Computed values

## ordered CsCdI<sub>2.5</sub>Br<sub>0.5</sub> (I4/mmm)
PBEsol results
computed band gap: 0.0 eV

## B2 FeCo (Pm-3m)
vdW-DF-cx results
computed band gap: 0.0 eV
lab value: FeCo (phase not stated): band gap 0 eV (metallic, no gap)

## TiTaSi<sub>2</sub> (Immm)
r2SCAN results
computed band gap: 0.0 eV

## (100)-oriented orthorhombic ZnGeN<sub>2</sub> surface, 8.1 Å thick film
HSE06@PBE results
computed band gap: 2.3 eV
lab value: bulk ZnGeN2 (orthorhombic, Pna21): band gap 3.3 eV

## KO<sub>3</sub>Br, (11-20)-oriented film, approximately 12 Å thick, with Se on the outermost O sites
optB88-vdW results
computed band gap: 2.3 eV

## OsSbSe (P2<sub>1</sub>/c)
PBE0@PBE results
computed band gap: 2.4 eV

## (110)-oriented B1 MgTe surface, 16.7 Å thick film
PBEsol results
computed band gap: 0.4 eV
lab value: bulk MgTe (phase not stated): band gap 3.49 eV

## lonsdaleite (C), (10-10)-oriented surface, d<sub>slab</sub> = 6.5 Å, hydrogen termination
HSEsol results
computed band gap: 3.1 eV
lab value: bulk C (phase not stated): band gap 5.51 eV (0 K, indirect)

## BiSb<sub>3</sub>S<sub>3</sub>Te<sub>3</sub> (Cm), two-dimensional crystal, 2-layer slab
PBEsol+D3(BJ) results
computed band gap: 0.3 eV

## Sb2STe2 (R3m), sheet, 1 layer
HSE06@PBE results
computed band gap: 1.2 eV

## GeSc<sub>2</sub>Te<sub>4</sub> (I-4m2)
r2SCAN results
computed band gap: 0.5 eV

## α-Ga2O3 (R-3c)
r²SCAN+D3(BJ) results
computed band gap: 3.4 eV
lab value: band gap 5.1 eV (α, corundum)

## Al<sub>2</sub>B<sub>3</sub>As<sub>5</sub> (Cm)
HSE06@PBE results
computed band gap: 1.2 eV

## 4H-CdI<sub>2</sub> (P6<sub>3</sub>mc), two-dimensional crystal, 1 layer thick
PBE+D3(BJ) results
computed band gap: 2.4 eV
lab value: CdI2 (P63mc): band gap 3.2 eV (an indirect gap, at an unstated temperature, by optical absorption, on a single crystal)

## CSi7 (Cm), (010) surface, 5.4 Å film
PW91 results
computed band gap: 0.0 eV

## InScZnO<sub>4</sub> (R3m)
PBE results
computed band gap: 2.0 eV